KBiP2Se6 (P21): theory against experiment

Volume
- calculated, PBE+D4: 26.63 Å³/atom
- calculated, DFT-PBE: 29.16 Å³/atom
- calculated, PET-OMat-S (machine-learned potential): 29.25 Å³/atom
- calculated, r2SCAN+rVV10: 27.01 Å³/atom
- calculated, PBE+D3: 26.25 Å³/atom
- calculated, DFT-r2SCAN: 28.43 Å³/atom
- lab: 27.13 Å³/atom (diffraction)